monoclinic MgZn3O4 [Pm], at 2 GPa by DFT (PBE) → lattice constant a 5.239 Å, lattice constant b 3.281 Å, lattice constant c 5.656 Å, density 4.857 g/cm³, mean distance to the nearest neighbour 1.984 Å, shortest distance from O to its first shell of neighbours 1.970 Å
hexagonal WMoSe4 [P-6m2], +1.2% biaxial strain in the (0001) plane by GLLB-SC → mean electron mass 0.55 m_e
tetragonal InLiO [P4/mmm] by DFT (r2SCAN) (remark: doubtful: the average over energy may be far from the value at the Fermi level itself, and can even change the other way) → density of states within about 0.4 eV of the Fermi level 0.159 states/eV per atom
hexagonal W4Mo3N7 [P-6m2], P-6m2 order with 7% unlike pairs by DFT (PBEsol) → computed band gap 0.00 eV
orthorhombic SnSi2Ge3 [C222] by DFT (PBE) → hole mass (harmonic mean over directions) 0.095 m_e
orthorhombic La3Sc [Imm2], +2.4% uniaxial strain along [010] by SCAN → mean Fermi velocity 1.880 10⁵ m/s
zinc blende SnGe by PW91 (remark: doubtful) → density of states within about 0.2 eV of the Fermi level 0.051 states/eV per atom
monoclinic Rb4Pd3Ni3S8 [C2], +2% biaxial strain in the (001) plane, other dimensions held by DFT (PBEsol) (remark: doubtful) → mean electron mass 1.10 m_e
ScIn3O6 [R3] by PBEsol0 → computed band gap 4.34 eV
CdZn2O3 [Imm2] by DFT (PBEsol) (remark: doubtful: the gap is so narrow that the bands may be crossed or inverted) → computed band gap 0.09 eV
orthorhombic ZrPtSi [Pnma] by optB88-vdW → volume 16.8 Å³/atom; vs measured: volume = 16.17 Å³/atom (295 K, diffraction)
orthorhombic selenium [Pmma], +2.4% biaxial strain in the (100) plane by DFT (PBEsol) → volume 22.2 Å³/atom; vs measured: unstrained Se (P21/c): volume = 29.25 Å³/atom (150 K, diffraction)
hexagonal dinickel germanide [P6_3/mmc], -2% biaxial strain in the (0001) plane by WC → density of states within about 0.2 eV of the Fermi level 0.598 states/eV per atom, energy relative to the unstrained cell 15.31 meV/atom, mean in-plane stress, positive in tension -11.16 GPa
monoclinic SnGeSiO6 [P2] by DFT (PBEsol) → volume 17.5 Å³/atom
trigonal InAl7N8 [P3m1] by revPBE → computed smallest direct gap 1.639 eV
rhombohedral In2Ga3N5 [R3m] by PET-OMat-S (machine-learned potential) → energy of formation -0.22 eV/atom
FeCo6Pt7 [P4/mmm], at 5 GPa by PET-OMat-S (machine-learned potential) → volume 12.7 Å³/atom
1T-platinum disulfide, on the lattice of PtSe2 by hybrid DFT (HSE06) → computed smallest direct gap 1.123 eV
tetragonal Fe4Ni [I4/mmm] by MEAM (force field) → lowest optical phonon at the zone centre (negative if imaginary) 165.2 cm⁻¹
wurtzite boron arsenide by HSE06@PBE → computed band gap 1.79 eV; vs measured: BAs (F-43m): band gap = 1.8 eV (approximate value)
tetragonal Ca2TiSiO6 [P4/mmm] by LAK → volume 10.5 Å³/atom; vs measured: Ca2TiSiO6 (Fm-3m): volume = 10.17 Å³/atom (diffraction)
hexagonal tantalum monosulfide [P6_3/mmc] by SevenNet-0 (machine-learned potential) → volume 15.4 Å³/atom
Hf3S5Se, 2D form, +1.5% biaxial strain in its plane by DFT (r2SCAN) (remark: without LO-TO splitting) → top optical phonon 315 cm-1
tetragonal MgCuBiBr [P4/mmm] by rSCAN → density of states within about 0.2 eV of the Fermi level 0.536 states/eV per atom, mean Fermi velocity 4.966 10⁵ m/s
monoclinic BaCaMg4As4 [P2/m], -1.6% biaxial strain in the (001) plane by DFT (PBEsol) (remark: doubtful) → static permittivity 16.1
Li2MnO2 [P-3m1], +1.5% uniaxial strain along [0001] by PBE+U → net moment 1.00 μB/atom
monoclinic TaNbSe3 [P2_1/m], +3% uniaxial strain along [010] by DFT (PBE) → volume 20.8 Å³/atom
w-boron nitride [P6_3mc], +0.75% biaxial strain in the (0001) plane by DFT (PBEsol) → volume 6.0 Å³/atom; vs measured: unstrained BN (F-43m): volume = 5.91 Å³/atom (diffraction)
nickel bromide, 2D form by DFT (r2SCAN) → lattice constant a 3.665 Å, mean distance to the nearest neighbour 2.547 Å, height between the outermost atoms 2.835 Å
cubic Zr3Ag [Pm-3m] by EAM (force field) → volume 21.9 Å³/atom; vs measured: Zr3Ag (P4/mmm): volume = 20.78 Å³/atom (diffraction)
kieserite-type MgH2SeO5, +1.5% uniaxial strain along [010] by PET-OMat-S (machine-learned potential) → volume 11.4 Å³/atom
orthorhombic NaLiGa2Se4 [C222_1], +1.5% uniaxial strain along [010], other dimensions held by DFT (PBE) → hole mass (harmonic mean over directions) 0.707 m_e